Calculated properties

formula & space group & case & method & remark & effective mass of electrons [mₑ] & measured \\
\hline
ZrLi2TeO6 & R3 & ε_biax = +1.6% in the (0001) plane, all other strains zero & r2SCAN+D3(BJ)-ATM+SOC & - & 0.74 & - \\
SrSnO2 & R3m & - & PW91 & doubtful & 1.81 & - \\
cristobalite SiO2 & P4_12_12 & ε_biax = +3% in the (110) plane, all other strains zero & DFT (LDA) & - & 0.55 & SiO2 (amorphous): electron mass 0.5 m_e (film, tunnelling effective mass, thermally grown thin oxide, Fowler-Nordheim tunnelling) \\
NaHSn2O5 & Cm & same cell size and shape as NaHZr2O5 & DFT-PBE & doubtful: the gap is so narrow that the bands may be inverted & 0.23 & - \\
ZnMgGe2O6 & R3 & - & DFT-PBE & - & 0.28 & - \\
Al4Se3S & P3m1 & - & DFT (LDA) & - & 0.69 & - \\
CdGa2S4 & Fd-3m & - & DFT (r2SCAN) & - & 0.29 & CdGa2S4 (I-4): electron mass 0.19 m_e (single crystal, in the basal plane, 10 K, analysis of measured exciton spectra) \\
HgCd5S3Se3 & Cm & biaxially strained by +2% in the (001) plane & DFT-PBEsol & - & 0.05 & - \\
BiBaLi & P-6m2 & - & DFT-PBEsol & - & 0.07 & - \\
AlGaBP3 & C222_1 & [010], [001] shear strain component = +1.5% & DFT-PBEsol & - & 0.34 & - \\
tausonite (TiSrO3) & - & - & PBE+U & - & 0.59 & electron mass 1.8 mₑ (roughly, a density-of-states mass, at light doping, below 9 K, from the electronic specific heat, on Nb-doped single crystals) \\
HScO2 & Pa-3 & same cell size and shape as HInO2 & DFT-PBEsol & doubtful & 1.15 & - \\
MgTeO & R3 & - & DFT-PBE & - & 0.50 & - \\
Mo2S2SeTe & P3m1 & - & DFT (LDA) & doubtful & 0.73 & - \\
TaPb2ScO6 & Pmm2 & ε_[100] = -3%, uniaxial & DFT-PBE & - & 0.37 & - \\
Mg4Zn3O7 & R-3m & +2.4% biaxial strain in the (0001) plane, other dimensions held & DFT-PBE & - & 0.30 & - \\
Ba2CaTi3O9 & Amm2 & - & DFT-PBEsol & - & 0.79 & - \\
Cs2Cu2TiSe4 & P42/mcm & at 1 GPa & DFT-PBE & - & 0.79 & - \\
calcite-type GaBO3 & - & biaxially strained by -1.2% in the (0001) plane & DFT (r2SCAN) & - & 0.59 & - \\
Ba2InNbO6 & P4/mmm & -1% biaxial strain in the (001) plane & vdW-DF2 & doubtful: the gap is so narrow that the bands may be inverted & 0.45 & - \\
SnAl2BaO6 & R32 & under 6 GPa & DFT-PBE & - & 0.19 & - \\
AlB2N2P & Cm & - & DFT (r2SCAN) & - & 0.63 & - \\
Ga2Al2B3As7 & I-4m2 & at 2.5 GPa & DFT-PBEsol & doubtful & 0.30 & - \\
Ga3PAs2 & Pmm2 & - & DFT-PBEsol & - & 0.05 & - \\
ZnCdMg2O4 & Pm & ε_biax = +1.6% in the (001) plane, all other strains zero & revPBE+D3(BJ) & - & 0.25 & - \\
Rb2SeCl3I3 & R3m & under 2 GPa & DFT-PBEsol & doubtful & 0.30 & - \\
H2O & P4_2nm & ε_[001] = +2.4%, uniaxial & GLLB-SC & - & 0.50 & - \\
TiSiO4 & I4_1md & biaxially strained by +0.75% in the (100) plane & GLLB-SC & doubtful & 3.11 & - \\
ZrHfO4 & P-4m2 & - & SCAN & - & 0.91 & - \\
Zr2GeSiO8 & P-4m2 & -1.5% biaxial strain in the (100) plane & DFT-PBEsol & - & 0.75 & - \\
MoWO6 & P4/mmm & - & DFT-PBE & doubtful: the gap is so narrow that the bands may be inverted & 0.22 & - \\
orthorhombic ZnSiN2 & Pna2_1 & under 20 GPa & DFT-PBEsol & - & 0.38 & - \\